Formula, Space group, System, Theory, Remark, Result, experiment
Ga3AlAs4, #38, "As_Al^{0} center, 32-atom supercell, referenced to the pure elements", SevenNet-0 (machine-learned potential), -, formation energy 1.69 eV, -
indium monoantimonide (InSb), #59, "(010) face, 6.1-Å-thick slab", optB86b-vdW, -, work function 5.04 eV, "InSb (zinc blende, F-43m): work function = 4.77 eV"
ReSi, P213, -, PET-OMAD-S (machine-learned potential), -, formation energy -0.35 eV/atom, formation enthalpy = -52.7 kJ/mol (298 K)
CoCu, #10, -, PET-OMat-S (machine-learned potential), -, lowest optical phonon at the zone centre (negative if imaginary) 99.48 cm⁻¹, -
γ-gallium monoselenide, #160, "ultrathin sheet, 2L", rev-vdW-DF2, -, ionization potential 5.66 eV, GaSe (P-6m2): ionisation energy = 5.4 eV (ultraviolet photoemission in ultrahigh vacuum)
Ti7WC4, R3m, "neutral C vacancy (next to 5 Ti and 1 W), 24-atom cell, from the pure elements", MACE-MPA-0 (machine-learned potential), -, formation energy 2.48 eV, -
KNaTe, #62, -, HSE06@PBE, -, calculated band gap 2.68 eV, -
TiSi2TaC4, #156, "Pb_Ti center, 1 in every 4 substituted", RPBE, -, density of states within about 0.4 eV of the Fermi level 0.230 states/eV per atom, -
α-potassium acid fluoride(100) slab, -, 5.6-Å-thick slab, r2SCAN, -, electron affinity 0.96 eV, -
TiPdSi2, Pmn21, "(100) surface, 7.8 Å film", r2SCAN+rVV10, doubtful: it includes the strain energy of another functional's geometry, surface energy 1.42 J/m2, -
PtNiSi2, Pmn21, "Fe substituting for Ni, 12.5% Fe", PBE, -, lattice constant a 3.506 Å; lattice constant b 5.379 Å; lattice constant c 5.869 Å; mean distance from the doped site to its 10 nearest neighbours 2.567 Å; change in volume per atom -0.340 %, -
Ti2CGe MAX phase, -, -, r2SCAN, -, lattice constant a 3.088 Å; lattice constant c 12.91 Å, "a = 3.07, c = 12.93 Å (MAX phase)"
MgZnO2, #156, -, AM05, -, volume 11.9 Å³/atom, -
Bi2Sb2S3Te3, #8, "Te_S^{0} center (site 3 of 3), 30-atom supercell, referenced to the pure elements", r2SCAN+D3(BJ), -, formation energy 0.34 eV, -
cubic BaTiO3, Pm-3m, -, LDA, -, lattice constant a 3.946 Å; density 6.301 g/cm³; mean distance to the nearest neighbour 2.137 Å; mean distance from Ti to its 6 nearest neighbours 1.973 Å, "a = 4.009 Å (diffraction), density = 6.02 g/cm³ (cubic)"
GePtS2Se2, -, "Sb_Se center in a sheet, 1 in every 12 substituted", PBE, doubtful, work function 5.56 eV, -